grossite (CA2) by r2SCAN meta-GGA => bulk elastic modulus 123 GPa; vs expt.: bulk modulus 123 GPa (single crystal, high-pressure synchrotron single-crystal X-ray diffraction)
Mg17OsS18 (No. 47) by r²SCAN+rVV10 => bulk elastic modulus 85 GPa
Ca2CdO3 (C2/c) by r2SCAN meta-GGA => bulk elastic modulus 125 GPa
CsTa4Te6 (No. 2) by r²SCAN+rVV10 => bulk elastic modulus 29 GPa